r²SCAN run on BaGe4O9 [P321] finished: 2p orbital population per O atom (occupied states) = 5.1, DOS-weighted average of E − E_VBM over occupied O 2p states = -2.20 eV
r²SCAN run on PZT 50/50 [Cc, no. 9] finished: m_e* (DOS) = 3.5 m₀, N_C (300 K) = 1.6e+20 cm⁻³, gap to the next-higher conduction band = 0.00 eV, hole effective mass m_h* = 0.78 m₀, valence band DOS mass = 0.93 m₀, VB effective density of states at room temperature = 2.2e+19 cm⁻³
r²SCAN run on MnAuZn2 [I4/mmm, no. 139] finished: width of the hyperbolic region = 0.00 eV, mean imaginary dielectric constant ε₂ due to interband transitions at wavelengths of 800 to 2500 nm = 13
r2SCAN+U shifted to the HSE06 gap run on K4U3Si4O17 [C2/m, no. 12] finished: refractive index in the long-wavelength limit = 1.70, high-frequency relative permittivity = 2.90, real refractive index (589 nm) = 1.74, static electronic birefringence = 0.131, birefringence at 589 nm = 0.183, direct absorption edge (α = 1 μm⁻¹) = 2.87 eV
r²SCAN run on Sr3Nb5O15 [P4/mbm, no. 127] finished: minimum Nb–O interatomic distance = 1.96 Å, minimum Sr–O interatomic distance = 2.69 Å
r²SCAN run on potassium hydride [Fm-3m, no. 225] finished: incompressibility = 14 GPa; vs experimental value: bulk modulus 15.6 GPa (powder, high-pressure X-ray diffraction)
r2SCAN+rVV10 run on AsPO4 [Pnma, no. 62] finished: bulk modulus (K) = 33.1 GPa
r²SCAN run on Mg8Rh2Au [C2/m, no. 12] finished: intensity reflection coefficient at 450 nm = 61 %, intensity reflection coefficient at 550 nm = 61 %, intensity reflection coefficient at 633 nm = 59 %, intensity reflection coefficient at 650 nm = 60 %
r²SCAN run on jamesonite (Pb4FeSb6S14) finished: a-axis hole mass m_h,a = 3.8 m₀
r2SCAN+U run on SrInUBr6 [P-31c, no. 163] finished: magnitude of the In quadrupole coupling constant = 10.4 MHz, highest-frequency In NQR line = 1.73 MHz, principal EFG component V_zz at the Br site = -8.40 ×10²¹ V/m², asymmetry parameter of the electric field gradient at Br = 0.64, magnitude of the Br quadrupole coupling constant = 62.7 MHz, highest-frequency Br NQR line = 33.4 MHz
r2SCAN+rVV10 run on KAgZnS2 [Cmme, no. 67] finished: principal EFG component V_zz at the K site = -0.65 ×10²¹ V/m², asymmetry parameter of the electric field gradient at K = 0.45, magnitude of the K quadrupole coupling constant = 0.945 MHz, highest-frequency K NQR line = 0.488 MHz, principal EFG component V_zz at the Ag site = -22.2 ×10²¹ V/m², asymmetry parameter of the electric field gradient at Ag = 0.42
r²SCAN run on ScPd2Cu3 [C2/c, no. 15] finished: magnitude of the Pd quadrupole coupling constant = 136 MHz, highest-frequency Pd NQR line = 37.0 MHz